* YIn2GaN4 (Pm): DFT-HSE06 average volume per atom 14.9 A^3/atom
* tetragonal IrCu8 (I4/mmm), +0.75% uniaxial strain along [110]: DFT-HSE06 average volume per atom 12.2 A^3/atom
* Ag2Cu2TiTe4 (I-42m), +1.5% biaxial strain in the (001) plane: DFT-PBEsol average volume per atom 25.8 A^3/atom
* tetragonal rubidium tetrabromopalladate(II) (I4/mmm): DFT-HSE06 average volume per atom 39.1 A^3/atom
* BaSi2 (P6/mmm), -1% biaxial strain in the (11-20) plane: MS-B86bl average volume per atom 24.7 A^3/atom; vs experiment: unstrained BaSi2 (P6/mmm): volume = 26.87 Å³/atom (diffraction)
* hexagonal Pt3Pd3Ge2Si (P-6): PET-OMAD-S (machine-learned potential) average volume per atom 14.8 A^3/atom
* CdHg3STe3 (R3m): DFT-HSE06 average volume per atom 32.7 A^3/atom
* orthorhombic TiMo3Si2 (Fmm2): PET-MAD-S 1.6 (machine-learned potential) average volume per atom 14.5 A^3/atom
* orthorhombic TaRuNiCu (Pmmm): PET-OMat-S (machine-learned potential) average volume per atom 13.5 A^3/atom
* MgCdZn2O4 (R3m): DFT-PBEsol average volume per atom 12.8 A^3/atom
* monoclinic LiCuGa2Se3S (Cm): PET-OMat-S (machine-learned potential) average volume per atom 22.1 A^3/atom
* orthorhombic VMnIrNi (Pmmm), -1% uniaxial strain along [100]: r2SCAN+rVV10 (remark: doubtful) average volume per atom 12.6 A^3/atom
* trigonal GaAl3N2As2 (P3m1): HISS+SOC average volume per atom 16.0 A^3/atom
* ScLa2Y (I-4m2): DFT-PBEsol average volume per atom 30.6 A^3/atom
* monoclinic Nb4CN (C2/m): DFT-PBEsol average volume per atom 13.6 A^3/atom
* tetragonal Cd2SnSiBi4 (I-4): vdW-DF-C09 average volume per atom 35.9 A^3/atom
* tetragonal Pt2AuZn3 (P4/mmm): DFT-PBEsol average volume per atom 14.4 A^3/atom
* Rh4GaAlSn2 (Pmmm): DFT-PBEsol average volume per atom 15.1 A^3/atom
* Y5N4 (R-3m): rVV10 average volume per atom 17.0 A^3/atom
* Ruddlesden–Popper Cs3Cd2Cl7: r2SCAN+D3(BJ) average volume per atom 31.2 A^3/atom
* BeMg4Se3Te2 (Imm2): DFT-PBEsol average volume per atom 26.7 A^3/atom
* double perovskite strontium aluminum tantalate, at 5 GPa: DFT-r2SCAN average volume per atom 11.5 A^3/atom
* tetragonal Mg2Zn3O5 (I4/mmm), +2% biaxial strain in the (001) plane: DFT-PBEsol average volume per atom 9.8 A^3/atom
* tetragonal CuAg2SnTe4 (I-42m): DFT (LDA) average volume per atom 29.5 A^3/atom